First-principles data

Hg3BeS4 (P3_1, #144) / r²SCAN+rVV10 / mean atomic volume 22.0 A^3/atom
Sr2Cu2O5 (Pbam) / DFT (r2SCAN) / mean atomic volume 12.3 A^3/atom
CsBi2VO6 (P2_1/m, #11) / r²SCAN+rVV10 / mean atomic volume 18.1 A^3/atom
Bi2CuCoO6 (I4/m, #87) / r²SCAN+U+rVV10 / mean atomic volume 11.3 A^3/atom
FeSi2P3 (Imm2, #44) / DFT (PBEsol) / mean atomic volume 17.2 A^3/atom
TaNbSi2N6 (Pmm2, #25) / DFT (r2SCAN) / mean atomic volume 14.1 A^3/atom
MnPdBe (P4/mmm, #123) / DFT (r2SCAN) / mean atomic volume 12.3 A^3/atom
AgCuO2 (C2/m, #12) / hybrid DFT (HSE06) / mean atomic volume 13.2 A^3/atom [lab value: AgCuO2 (R-3m): volume 12.39 Å³/atom (diffraction)]
Tl2MoSe4 (C2, #5) / DFT (r2SCAN) / mean atomic volume 27.3 A^3/atom
Cu6InP3 (R3m, #160) / r²SCAN+rVV10 / mean atomic volume 14.8 A^3/atom
Rb7Mn2I11 (R3) / r²SCAN+U+rVV10 / mean atomic volume 46.2 A^3/atom
Sc9B (P-3m1, #164) / DFT (r2SCAN) / mean atomic volume 22.6 A^3/atom
Co2Al2Si (Pbcn, #60), spin-unpolarized / DFT (r2SCAN) / mean atomic volume 12.4 A^3/atom
SnVF4 (Pna2_1, #33) / r²SCAN+U+rVV10 / mean atomic volume 13.7 A^3/atom
Re3HSe4 (C2/m) / r²SCAN+rVV10 / mean atomic volume 20.4 A^3/atom
Ti2W7Fe (P4/mmm) / DFT (r2SCAN) / mean atomic volume 15.5 A^3/atom
Tl2MoO6 (C2/c) / DFT (r2SCAN) / mean atomic volume 13.5 A^3/atom
CsHgF2 (P4/mmm, #123) / DFT (r2SCAN) / mean atomic volume 27.5 A^3/atom
Ge3MoO6 (P-1, #2) / r²SCAN+U+rVV10 / mean atomic volume 14.8 A^3/atom
ZrTi5V2Mn4C2 (I-4m2, #119) / DFT (r2SCAN) / mean atomic volume 14.2 A^3/atom
MgAl2O4 (I-42m) / DFT (r2SCAN) / mean atomic volume 11.9 A^3/atom [lab value: MgAl2O4 (Fd-3m): volume 9.87 Å³/atom (diffraction)]
FeGeS2 (C222) / r²SCAN+rVV10 / mean atomic volume 20.9 A^3/atom
GeV2O7 (Pnma, #62) / r²SCAN+rVV10 / mean atomic volume 9.8 A^3/atom
Co2Sb2Se5 (P21/m) / r²SCAN+rVV10 / mean atomic volume 22.2 A^3/atom